Within r2SCAN+rVV10, monoclinic SiS2 [P21/c] (remark: without LO-TO splitting) is found to have a maximum zone-center phonon frequency (no LO-TO splitting) of 603 cm⁻¹. As measured, SiS2 (bulk chain structure of edge-sharing tetrahedra, Ibam) has a highest zone-centre phonon of 630 cm⁻¹ (Raman).

Within r2SCAN+rVV10, Ruddlesden–Popper Sr3Ti2O7 is found to have a G-modulus of 95 GPa and a Young modulus of 238 GPa.

Within r2SCAN meta-GGA, triclinic CaZrTi2O7 [P-1] is found to have a net magnetization of 0.0 Bohr magnetons per atom.

Within r2SCAN meta-GGA, rhombohedral Hf3MoC4 [R-3m] is found to have a G-modulus of 201 GPa and a Young modulus of 484 GPa.